First-principles data

Compound, Space group, Case, Method, Remark, Result, experiment
half-Heusler YNiBi, -, -, SevenNet-l3i5 (machine-learned potential), without LO-TO splitting, highest phonon wavenumber at q = 0 (without LO–TO splitting) 168 cm^-1, -
Ba2BiSbO6, Fm-3m, -1% uniaxial strain along [111], GGA-PBE, -, unit-cell parameter a 8.664 Å; volumetric mass density 7.164 g/cm^3; ⟨dNN⟩ 2.251 Å; shortest Sb nearest-neighbour distance 2.019 Å; longest Sb–X distance (X = first-shell neighbor) 2.019 Å; strain averaged over the two transverse directions 0.328 %, unstrained Ba2BiSbO6 (Fm-3m): a = 8.579 Å (diffraction)
InGaTe2, R3m, -, PBE+D3(BJ), doubtful: the gap is so narrow that the bands may be crossed or inverted, computed Eg^dir 0.104 eV, -
wurtzite GaN, P63mc, +0.75% biaxial strain in the (0001) plane, GGA-PBEsol, -, V/N 11.5 Å^3/atom, unstrained GaN (P63mc): volume 11.52 Å³/atom (diffraction)
PbSe, Cmcm, -, rev-vdW-DF2, -, V/N 28.7 Å^3/atom, PbSe (Fm-3m): volume 28.71 Å³/atom (diffraction)
B1 ZnO, -, -, r²SCAN, doubtful, elastic modulus C11 253.2 GPa; Poisson's ratio (Voigt–Reuss–Hill average) 0.333; polycrystalline longitudinal sound velocity 6.391 km s⁻¹, "ZnO (hexagonal, point group 6mm, P63mc): longitudinal speed of sound 6400 m/s (single crystal, extensional mode); ZnO (wurtzite, P63mc): Poisson's ratio 0.357 (single crystal, 293 K, Hill average from single-crystal constants, ultrasonic pulse)"
KLaHfNbO6, F-43m, -, GGA-PBEsol, -, volumetric mass density 6.832 g/cm^3; ⟨dNN⟩ 2.174 Å; unit-cell parameter a 8.094 Å; Hf-site bond length averaged over the 6 nearest neighbours 2.051 Å, -
Zn6S5Se, P-4m2, +4.5% strain applied along the [110] axis, revPBE, -, computed Eg^dir 1.974 eV, -